Calculated properties

1. hexagonal Zr2Fe3Co in No. 194: PBEsol formation energy -0.30 eV per atom
2. C12H18Cd2Cl4N6Te2 in P-1: HSE06+D3 density 2.496 g/cm³, mean distance to the nearest neighbour 1.362 Å, lattice constant a 7.801 Å, lattice constant b 8.852 Å, lattice constant c 8.922 Å, mean distance from the Te site to its first shell of neighbours 2.081 Å
3. NaCl-type InP, at a pressure of 1 GPa: vdW-DF-C09 volume 20.8 Å³ per atom [experiment: InP (F-43m) at ambient pressure: volume = 25.03 Å³/atom (diffraction)]
4. monoclinic Ag2MgSiS2Se2 in No. 5: PBEsol volume 22.7 Å³ per atom
5. Hf5Al4 in P63/mcm: PBEsol volume 18.7 Å³ per atom
6. L12 TaCo3 in Pm-3m, +3% uniaxial strain along [111]: r²SCAN density of states within about 0.2 eV of the Fermi level 0.745 states/eV per atom, mean Fermi velocity 2.843 10⁵ m/s, energy relative to the unstrained cell 14.17 meV/atom, uniaxial stress, positive in tension 12.84 GPa
7. triclinic BaSc2S4O12 in No. 2: mBJ mean electron effective mass 2.77 electron masses
8. Ba3SrAu2O in C2/m, -1% uniaxial strain along [010]: r²SCAN longest distance from Sr to its first shell of neighbours 2.498 Å, mean transverse strain 0.323 %
9. tetragonal NbCo3Al2 in No. 123: r²SCAN formation energy -0.39 eV per atom
10. tetragonal Ba5As2OSe in No. 123: MS1 formation energy -1.72 eV per atom
11. monoclinic MnPt2Se6 in No. 12, ferromagnetic configuration: rev-vdW-DF2 net magnetic moment 0.34 μB per atom
12. orthorhombic VCu2 in No. 63: AM05 density of states within about 0.4 eV of the Fermi level 0.945 states/eV per atom